Calculated properties

Compound & Space group & System & Theory & Remark & Result & experiment \\
\hline
trigonal AgTiB & P-3m1 & - & r2SCAN & - & V/N 13.1 Å3/atom & - \\
C-type dysprosium sesquioxide & - & - & SCAN & 4f levels left out & calculated Eg^dir 4.48 eV & band gap = 4.9 eV (optical edge) \\
LiIrO2 & R-3m & - & r2SCAN & - & density ρ 9.78 g/cc; energy above the lowest-energy combination of other phases 158 meV atom⁻¹; cohesive energy 4.78 eV atom⁻¹ & - \\
Li2Ag8Pb5Mg5S20 & I-4 & (120) surface & r2SCAN & - & ionization energy 5.46 eV & - \\
triclinic CsTeOF5 & P1 & - & r2SCAN & - & V/N 18.2 Å3/atom & - \\
monoclinic Al3Cd2Be12Au16Cu2Ir10 & Cm & - & r2SCAN & - & density ρ 15.12 g/cc; energy above the lowest-energy combination of other phases 21 meV atom⁻¹ & - \\
tetragonal dysprosium sulfofluoride (DySF) & P4/nmm & - & r2SCAN & - & V/N 16.1 Å3/atom & - \\
GaAl2Sb3 & Pmn21 & - & r2SCAN & - & ε∞ (r2SCAN) 11.46 & - \\
tetragonal InMn2N & P4/nmm & - & r2SCAN & - & V/N 14.3 Å3/atom & - \\
tetragonal Mo8N5 & P-4m2 & - & r2SCAN & the magnetic order is undecided & maximum on-site magnetic moment 0.18 μ_B; μ0M 0.00 T; magnitude of the spin polarization at the Fermi level 0.00 %; ferromagnetic stabilization energy relative to the lowest competing magnetic order -3 meV per magnetic atom & - \\
MgAlBO4 & Pnma & - & HSE06 & - & magnetic moment per atom 0.00 μB/atom & - \\
tetragonal Hg2AgZr5 & P-4m2 & - & r2SCAN & - & calculated E_gap 0.00 eV & - \\